Experimentally, Pt2Al3 (P-3m1) has a formation enthalpy of -475 kJ/mol (quoted from the de Boer and Pretorius compilations). Calculations on Pt2Al3 [I4/mmm] with DFT (PBEsol) yield a formation enthalpy of -0.8 eV/atom.
With SevenNet-l3i5 (machine-learned potential), we obtain for ZrMnCo3Cu [R3m] a formation enthalpy of -0.1 eV/atom.
With DFT (r2SCAN), we obtain for LuAl2GaN4 [Pmm2] a formation enthalpy of -1.3 eV/atom.
Calculations on LaInF4 [C2/c] with hybrid DFT (HSE06) yield a formation enthalpy of -3.4 eV/atom.
With hybrid DFT (HSE06), we obtain for TiNiB4 [Cmmm] (remark: doubtful: it includes the strain energy of another functional's geometry) a formation enthalpy of -0.5 eV/atom.
With optB88-vdW, we obtain for Cs2HgClBr3 [Immm] a formation enthalpy of -1.6 eV/atom.
Calculations on InSbV2O8 [P2] with DFT (PBEsol) yield a formation enthalpy of -1.9 eV/atom.
With DFT (r2SCAN), we obtain for AgHfPd2 [P4/mmm] a formation enthalpy of -0.6 eV/atom.
With DFT (PBEsol), we obtain for MgHg2ZnS4 [I-42m] a formation enthalpy of -0.7 eV/atom.
With optB88-vdW, we obtain for Be2CdZn2Se5 [R3m] a formation enthalpy of -0.7 eV/atom.
Calculations on Mg3YAu4 [P4/mmm] with DFT (r2SCAN) yield a formation enthalpy of -0.7 eV/atom.
With DFT (PBEsol), we obtain for ScInNb2O8 [P2] a formation enthalpy of -2.8 eV/atom.